Formula & Space group & System & Theory & Remark & Result & observed \\
\hline
TmNi4P2 & P42/mnm & - & r²SCAN & - & resistivity at 300 K (a) 56 μΩ cm; resistivity at 300 K (c) 36 μΩ cm & - \\
Na2Zn2Si2O7 & Ama2, orthorhombic & - & r²SCAN & - & strongest infrared line 966 cm-1; strongest infrared line's intensity 832 km/mol; total infrared intensity 6886 km/mol; highest polar longitudinal frequency 1046 cm-1 & - \\
AgBi2CuO2Se2 & P-4m2 & - & r²SCAN & has imaginary modes & electronic permittivity 11.8; refractive index 3.44; birefringence 0.205; reflectance below the gap 0.302; electronic polarisability 27.3 Å³ per formula unit; highest polar longitudinal frequency 491 cm-1 & - \\
BaNi(SeO4)2 & R-3, rhombohedral & - & r2SCAN+U & - & mean phonon frequency (Ba) 83 cm-1; mean phonon frequency (Ni) 212 cm-1; mean phonon frequency (Se) 338 cm-1; mean phonon frequency (O) 449 cm-1 & - \\
BaV2SiO8 & P-3, trigonal & - & r²SCAN & without LO-TO splitting & top optical phonon 1006 cm⁻¹ & - \\
HfFeRhAl & F-43m, cubic & at a temperature of 600 K & r²SCAN & - & cubic forces at classical thermal displacements percent of harmonic 15; four phonon percent of heat carrying phonons scattering 5; tunnelling percent of conductivity 1 & - \\
SrCaZnN2 & I4mm, tetragonal & p-type transport & r2SCAN + spin-orbit coupling & The undoped crystal's own electrons and holes change the coefficient by 10 μV/K or more up to 10¹⁸ per cm³ at 900 K, and the second set's often at heavier doping and lower temperature too. Those values hang on the gap, and on giving electrons and holes the same relaxation time. r2SCAN usually makes a gap too narrow. HSE06 gives these bands a gap of 1.68 eV & Seebeck coefficient at 300 K (doping 1e+18 per cm³) 613 μV/K; Seebeck coefficient at 300 K (doping 1e+19 per cm³) 416 μV/K; Seebeck coefficient at 300 K (doping 1e+20 per cm³) 228 μV/K; Seebeck coefficient at 300 K (doping 1e+21 per cm³) 71 μV/K & - \\
SrSb2F12 & P-1, triclinic & electron carriers & HSE06 + spin-orbit coupling & - & Seebeck coefficient at 900 K (doping 1e+18 per cm³) -598 μV/K; Seebeck coefficient at 900 K (doping 1e+19 per cm³) -400 μV/K; Seebeck coefficient at 900 K (doping 1e+20 per cm³) -210 μV/K; Seebeck coefficient at 900 K (doping 1e+21 per cm³) -61 μV/K & - \\
In4SnS8 & R3m, rhombohedral & - & r²SCAN & - & electronic permittivity 6.51; ionic permittivity 6.16; refractive index 2.55; birefringence 0.045; reflectance below the gap 0.191; electronic polarisability 47.8 Å³ per formula unit & - \\
ordered Mg0.25Zn0.75S & Pm, monoclinic & p-type transport & r2SCAN + spin-orbit coupling & - & highest power factor over relaxation time (300 K) 12 ×10¹⁰ W/(m K² s); highest power factor over relaxation time (600 K) 35 ×10¹⁰ W/(m K² s); highest power factor over relaxation time (900 K) 57 ×10¹⁰ W/(m K² s) & - \\
Gd2CCl & R-3m, rhombohedral & - & GGA-PBEsol & - & current weighted mean free path at 300 K 6.4 nm; currents spin polarisation towards the majority 0.0 % & - \\
Bi2GeTe4 & R-3m, rhombohedral & - & r2SCAN+rVV10 and r2SCAN & - & strongest Raman line 107 cm-1; strongest Raman line percent of area 44; strongest Raman line efficiency 450000 ×10⁻⁹ per cm per sr; total Raman efficiency 1e+06 ×10⁻⁹ per cm per sr; mean electronic permittivity 29.39 & - \\
La2YInO6 & P21/c, monoclinic & - & r²SCAN & - & strongest infrared line 331 cm-1; strongest infrared line's intensity 1392 km/mol; total infrared intensity 8998 km/mol; highest polar longitudinal frequency 611 cm-1 & - \\
corderoite (Hg3S2Cl2) & - & - & r2SCAN and r2SCAN+rVV10 & signs depend on the cell's orientation & electrons' part of the Pockels coefficient (r41) 0.06 pm/V & - \\
Rb2AgNbS4 & Fddd, orthorhombic & - & r2SCAN+rVV10 & - & volume 28.9 Å³ per atom & volume = 29.60 Å³/atom (diffraction) \\
LiGaAs2O7 & C2 & electrons & r2SCAN + spin-orbit coupling & - & Seebeck coefficient at 900 K (doping 1e+18 per cm³) -517 μV/K; Seebeck coefficient at 900 K (doping 1e+19 per cm³) -321 μV/K; Seebeck coefficient at 900 K (doping 1e+20 per cm³) -143 μV/K & - \\